{"compound": "Sn3Zn2Te5", "space_group": "R-3m, No. 166", "system": "under 2 GPa", "method": "DFT-PBEsol", "density of states within about 0.2 eV of the Fermi level [states/eV per atom]": 0.201}
{"compound": "Ti8CoZn3", "space_group": "P4/mmm, No. 123", "system": "+3% shear, axes [110] and [001]", "method": "PBEsol+DMFT", "largest lasting moment of a d shell in the paramagnet [μB]": 0.310, "largest instantaneous moment of a d shell [μB]": 1.699, "mass enhancement of the quasiparticles": 1.237}
{"compound": "Rb2CaPbBr6", "space_group": "Fm-3m, No. 225", "method": "DFT-PBEsol", "formation energy [eV/atom]": -1.69}
{"compound": "HfZrRuCo", "space_group": "F-43m, No. 216", "method": "DFT-PBEsol", "remark": "without LO-TO splitting", "highest zone-center phonon frequency [cm-1]": 204}
{"compound": "TiNi2Si6", "space_group": "P-3m1", "method": "DFT (LDA)", "remark": "doubtful: it includes the strain energy of another functional's geometry", "formation energy [eV/atom]": -0.42}
{"compound": "Lu3InC", "space_group": "Pm-3m", "method": "DFT-PBEsol", "density of states within about 0.2 eV of the Fermi level [states/eV per atom]": 0.138}
{"compound": "CdNbF6", "space_group": "Fm-3m, No. 225", "method": "DFT-PBEsol", "lowest optical phonon at the zone centre (negative if imaginary) [cm⁻¹]": -25.57}
{"compound": "hexagonal C40 TiSi2", "system": "+2% (10-10) biaxial strain", "method": "DFT-PBEsol", "volume [Å³/atom]": 14.3, "measured": "unstrained TiSi2 (Fddd): volume = 14.14 Å³/atom (diffraction)"}
{"compound": "CS2", "space_group": "Pbcn", "system": "at 2 GPa", "method": "EV93", "remark": "doubtful", "mean electron effective mass [m_e]": 1.24}
{"compound": "Mg2HgZnS4", "space_group": "I-42m, No. 121", "system": "+1.5% shear, axes [100] and [001]", "method": "SCAN+rVV10", "calculated smallest direct gap [eV]": 2.066}
{"compound": "Mg3Cu4Al", "space_group": "I4/mmm", "method": "r2SCAN+SOC", "density of states within about 0.2 eV of the Fermi level [states/eV per atom]": 0.228}
{"compound": "La4PSbAs2", "space_group": "Cmmm, No. 65", "system": "-0.75% (001) biaxial strain", "method": "TM", "density of states within about 0.2 eV of the Fermi level [states/eV per atom]": 0.107}